Computed values

According to PET-OMAD-S (machine-learned potential), zinc-blende gallium mononitride has a theoretical Vickers hardness (H_v, empirical model) of 15.10 GPa, a v_L (polycrystal) of 7.156 km/s, an isotropic aggregate V_S of 4.047 km/s and a Debye temperature from elastic wave velocities of 595.6 K. Measurements on it find a Knoop hardness of 1830 kgf/mm² (zincblende). Measurements on GaN (P63mc) find a longitudinal speed of sound of 7.799 km/s (single crystal, average of measured single-crystal elastic constants) and a transverse speed of sound of 4.44 km/s (from the single-crystal elastic constants). Measurements on GaN (wurtzite, P63mc) find a Debye temperature of 600 K. According to rMS-RPBEl, TaVN2 (Pmn2_1) has a formation energy from the elements of -0.57 eV/atom. According to rVV10, ordered Ga0.875Al0.125Se (P3m1) (remark: without LO-TO splitting) has an ω_max(Γ) of 391 cm^-1. At the PBEsol level, CdPb3S3Se (R3m) (at the lattice parameters of MgPb3S3Se) shows a lowest zone-center optical phonon frequency (negative if imaginary) of 42.68 cm^-1. According to HSE06, SrIrAl4Si2 (P4/mmm) (at the lattice parameters of CaIrAl4Si2) has a calculated band-gap energy of 0.00 eV. At the PET-OMAD-S (machine-learned potential) level, CdHg2Zn2Te5 (R3m) shows a bulk elastic modulus of 43 GPa. At the r2SCAN level, CuAg2C3N3Se2S (Cm) shows a density of 3.406 g/cm3, a mean nearest-neighbor separation of 1.548 Å, a unit-cell edge length a of 7.322 Å, a unit cell dimension b of 12.76 Å, a c of 6.117 Å and a conventional-cell β of 110.9 °. At the PBEsol level, CaAgPO4 (I-4) shows a bulk elastic modulus of 61 GPa. At the HSE06 level, RhGeO4 (Cmmm) (uniaxial strain ε = +2% along [010]) shows a density of states N(E) averaged over approximately E_F ± 0.2 eV of 0.322 states/eV per atom, a strain-induced change in total energy of 6.499 meV per atom and a tension-positive uniaxial stress of 10.47 GPa. According to r2SCAN, FeMg2 (Cmcm) has a magnetic moment of 0.84 Bohr magnetons per atom. According to PET-MAD-S 1.6 (machine-learned potential), Ta4Cu3 (P6/mmm) (remark: without LO-TO splitting) has an ω_max(Γ) of 304 cm^-1. At the PBEsol level, Ba6SrCa2Zn3 (Cmm2) ((001) biaxial strain, ε = -1.5%) shows an atomic volume of 39.5 Å³ per atom.